First-principles data

At the DFT (PBEsol) level, Mn$_{3}$AlB$_{4}$ (space group Pmmm, orthorhombic) (-1% biaxial strain in the (001) plane) shows an elastic strain energy of 3.029 meV atom⁻¹ and a mean in-plane stress σ$_{∥}$ (positive = tensile) of -5.804 GPa.
According to AM05, CdHfF6 (space group P4/mmm) (P4/mmm order with 33% unlike pairs) (remark: doubtful: it includes the strain energy of another functional's geometry) has a total energy with respect to the Fm-3m-ordered phase of 232.9 meV atom⁻¹.
According to DFT (PBEsol), Co$_{2}$IrAl$_{4}$ (space group R-3m, rhombohedral) has a cell volume per atom of 13.3 Å³ per atom.
At the DFT (r2SCAN) level, Nb$_{3}$Co$_{2}$Al$_{3}$ (space group P-62m, hexagonal) shows a density ρ of 6.444 g cm⁻³, a nearest-neighbor distance averaged over all atoms of 2.606 Å, a cell length a of 6.846 Å, a c lattice constant of 3.032 Å and an average distance from the Nb site to its 12 nearest neighbors of 2.794 Å.
According to DFT (r2SCAN), Fe$_{2}$PdPtTe$_{8}$ (space group C2/m, monoclinic) (+2% biaxial strain in the (001) plane) (remark: doubtful: the cells may be in different spin or electronic states, so their differences needn't come from the stated change) has a magnetic moment of 0.33 Bohr magnetons per atom.
According to PET-OMat-S (machine-learned potential), TbPtP (space group F-43m, cubic) has a bulk elastic modulus of 118 GPa.
At the rVV10 level, C$_{10}$HgMn$_{2}$O$_{10}$ (space group P-1, triclinic) (+4.5% biaxial strain in the (010) plane, other dimensions held) (remark: without LO-TO splitting) shows a highest optical phonon frequency at Γ of 2045 cm⁻¹.
According to DFT (LDA), K$_{2}$Na$_{2}$PoSe (space group P4/nmm, tetragonal) has a CBM effective mass of 0.18 m_0.
According to TASK, CsGeSbI$_{6}$ (space group P312, trigonal) (remark: doubtful) has a CBM effective mass of 3.31 m_0.
At the CHGNet 0.3.0 (machine-learned potential) level, CrSO6 (space group P4/mmm) shows a bulk elastic modulus of 106 GPa.
At the DFT (PBEsol) level, YSn$_{3}$N$_{4}$ (space group P6$_{3}$/mmc, hexagonal) shows a cell volume per atom of 14.3 Å³ per atom.
According to PET-OMat-S (machine-learned potential), BaCaRh$_{4}$In$_{2}$ (space group P2/m, monoclinic) (+2.4% biaxial strain in the (001) plane) has an elastic strain energy of 7.992 meV atom⁻¹ and a mean in-plane stress σ$_{∥}$ (positive = tensile) of 2.152 GPa.
At the EAM (force field) level, Ni$_{5}$Ag$_{3}$ (space group Fmmm, orthorhombic) (-1.2% uniaxial strain along [100]) shows an elastic strain energy of 0.523 meV atom⁻¹ and a σ (uniaxial, tension positive) of -1.043 GPa.
At the hybrid DFT (HSE06) level, kesterite Cu$_{2}$ZnSnSe$_{4}$ (space group I-4, tetragonal) (+2.25% biaxial strain in the (110) plane, other dimensions held) shows a calculated E$_{g}$ (direct) of 0.659 eV. When unstrained Cu2ZnSnSe4 (tetragonal, I-4) is measured, the band gap is 1.0 eV.
At the DFT (r2SCAN) level, NiVO$_{4}$ (space group P2/c, monoclinic) shows a D(E) averaged from about 0.4 eV below to about 0.4 eV above E$_{F}$ of 0.303 states/eV per atom, a spin polarization near the Fermi level of 79.77 % and a max. atomic spin moment m$_{s}$ of 0.931 Bohr magnetons.
At the DFT (r2SCAN) level, YCr2Ga2 (space group I4/mmm) shows a magnetic moment of 0.00 Bohr magnetons per atom.
At the SevenNet-l3i5+D3(BJ) (machine-learned potential) level, CaSiF6 (calcium silicofluoride) (space group R-3) (+1% uniaxial deformation along [0001]) shows an elastic strain energy of 0.166 meV atom⁻¹ and a σ (uniaxial, tension positive) of 0.399 GPa.
According to Stillinger-Weber (force field), Cd2Zn8Se3STe6 (space group Pm) has a G$_{VRH}$ of 26.28 GPa, a VRH Young's modulus of 69.56 GPa, a ν (Hill average) of 0.323, an aggregate compressional wave velocity V$_{P}$ of 4.256 km/s, a speed of sound (shear waves, polycrystal) of 2.175 km/s and a Debye temperature derived from elastic moduli of 242.9 K.
At the DFT (PBEsol) level, Nb$_{2}$Mn (space group I4/mmm, tetragonal) shows a second-order elastic constant C$_{13}$ of 158.0 GPa, a second-order elastic constant C$_{33}$ of 311.5 GPa, a second-order elastic constant C$_{44}$ of 65.67 GPa, a ν (Hill average) of 0.353, an aggregate compressional wave velocity V$_{P}$ of 5.953 km/s and a speed of sound (shear waves, polycrystal) of 2.837 km/s.
According to r2SCAN+rVV10, V$_{11}$Ir (space group Immm, orthorhombic) has a cell volume per atom of 13.1 Å³ per atom.
According to DFT (r2SCAN), HgBe$_{4}$SSe$_{4}$ (space group R3m, rhombohedral) has a directionally averaged hole effective mass (harmonic mean) of 0.501 m_0.
According to DFT (PBEsol), Hf$_{2}$TiRu (space group P4/mmm, tetragonal) (+0.75% biaxial strain in the (001) plane) has a cell volume per atom of 17.9 Å³ per atom.
According to HISS, UMn$_{2}$Ge$_{2}$ (space group I4/mmm, tetragonal) (+1.2% biaxial strain in the (001) plane) (remark: doubtful) has a cell volume per atom of 20.2 Å³ per atom. When unstrained UMn2Ge2 (I4/mmm) is measured, the volume is 17.12 Å³/atom (diffraction).
At the PET-MAD-S 1.6+D3(BJ) (machine-learned potential) level, Ca$_{2}$AuO$_{2}$I (space group R-3m, rhombohedral) shows a cell volume per atom of 21.1 Å³ per atom.
At the DFT (PBEsol) level, CsKPdSi$_{2}$ (space group P3m1, trigonal) (on the lattice of CsRbPdSi2) shows a bulk elastic modulus of 18 GPa.
According to DFT (r2SCAN), ZnGa$_{3}$ (space group P4/mmm, tetragonal) (+1% uniaxial strain along [110]) has a mean transverse normal strain of -0.260 %.
According to MS2, CoSn2 (space group I4/mcm) has a calculated band gap of 0.00 eV.
According to DFT (r2SCAN), Y$_{2}$NBi (space group P4/nmm, tetragonal) (+6.75% shear strain between [100] and [001]) has a nearest-neighbor distance averaged over all atoms of 2.485 Å, a smallest first-neighbour distance of nitrogen of 2.208 Å and a maximum first-shell N–neighbour separation r$_{max}$ of 2.425 Å.
At the DFT (PBEsol) level, PtCo$_{4}$Ni (space group P3m1, trigonal) (remark: doubtful) shows an E$_{MCA}$ (positive: easy axis, negative: easy plane) of 0.228 meV atom⁻¹ and a magneto-crystalline anisotropy energy (MAE) per volume (positive values favour an easy axis) of 3.200 MJ/m³.
At the rev-vdW-DF2+SOC level, HfTaGe (space group I4/mmm, tetragonal) shows a calculated band gap of 0.00 eV.
At the DFT (LDA) level, PtCo$_{3}$ (space group Imm2, orthorhombic) (remark: without LO-TO splitting) shows a highest optical phonon frequency at Γ of 308 cm⁻¹.
At the DFT (r2SCAN) level, NbFe2Pd8 (space group C2/m) shows a formation energy of -0.25 eV atom⁻¹.